DFT results

hexagonal Zn2Ge3O8 [No. 186]
functional: r2SCAN+U
volume: 10.3 Å³/atom
experiment: Zn2Ge3O8 (P4332): volume = 10.65 Å³/atom (diffraction)

tetragonal Ba2CuScO4 [No. 123]
functional: AMSET without the carriers' screening of phonons (r2SCAN's bands fitted to HSE06's, with spin-orbit coupling)
mobility of electrons at 300 K by AMSET: 7 cm²/(V s)
peak power factor with electrons at 300 K by AMSET: 2.0 μW/(cm K²)
Seebeck coefficient with 10¹⁹ electrons per cm³ at 300 K by AMSET: -348 μV/K
peak figure of merit with electrons at 300 K for an assumed lattice: 0.06
mobility of electrons at 300 K by AMSET along the second-best axis: 7 cm²/(V s)
rate at which polar phonons scatter electrons in the pure crystal at 300 K: 170.1 per ps

MgCdSi2As4 [I-4]
functional: HSE06
lattice thermal conductivity in its best direction at 300 K by the Boltzmann equation in HSE06: 10.95 W/(m K)
rise in the lattice thermal conductivity in HSE06 at 300 K with one isotope of each element: 1.83 %

orthorhombic Hf3IrN [No. 63]
functional: r²SCAN
formation energy: -1.33 eV/atom

tetragonal Ba3Fe2O6 [No. 139]
functional: r2SCAN+U
density: 5.98 g/cm³
energy above competing phases: -14 meV/atom

orthorhombic MoAl3 [No. 71]
functional: r²SCAN
bulk modulus: 148 GPa

triclinic SrCaYBiO6 [No. 2], (001)-oriented surface
functional: r²SCAN
surface energy: 1.11 J/m2

tetragonal Sm2PbTe [No. 141], (001)-oriented surface
functional: r2SCAN+rVV10
surface energy: 0.73 J/m2

orthorhombic Hf2TiN [No. 65], (010)-oriented surface
functional: r²SCAN
work function: 3.40 eV

tetragonal LuIn2Sn [No. 123]
functional: r²SCAN
shear modulus: 20 GPa
Young's modulus: 55 GPa

monoclinic CaSc2Te4 [No. 10], (111)-oriented surface
functional: r2SCAN+rVV10
ionization potential: 5.11 eV

InTaO3 [C2/m], (001) surface
functional: r²SCAN
remark: may be polar
surface energy: 0.67 J/m2